rhombohedral perovskite CuLaO3 (+1% biaxial strain in the (0001) plane) was studied in PBEsol, where its volume equals 11.4 Å^3/atom. Experimentally, unstrained CuLaO3 (R-3c) has a volume of 11.54 Å³/atom (diffraction). As2Ga4NP [R3m] was studied in PET-OMAD-S (machine-learned potential), where its volume equals 19.0 Å^3/atom. NiTiV3Zr [R3m] (on the lattice of ZrTiV3Ir) was studied in PBEsol, where its density of electronic states g(E) within roughly 0.2 eV on either side of the Fermi level equals 1.089 states/eV per atom. MnO8Sc2Te [Cmmm] (no spin) was studied in PBEsol, where its energy referenced to the solution from a ferromagnetic initial guess equals 979.3 meV per Mn atom. Ni2Y2Zn [Immm] was studied in PBEsol, where its calculated band-gap energy equals 0.00 eV. Co2Cr [Cmcm] (-1% biaxial strain in the (001) plane) was studied in PET-OMat-S (machine-learned potential), where its volume equals 10.5 Å^3/atom. BiInSe2 [R3m] (+1% uniaxial strain along [1-100]) was studied in LDA, where its strain energy equals 0.366 meV atom⁻¹ and its longitudinal stress in uniaxial tension (+) or compression (−) equals 0.434 GPa. Within HSE06, As2BIn2P [Pm] is found to have a calculated band-gap energy of 0.00 eV.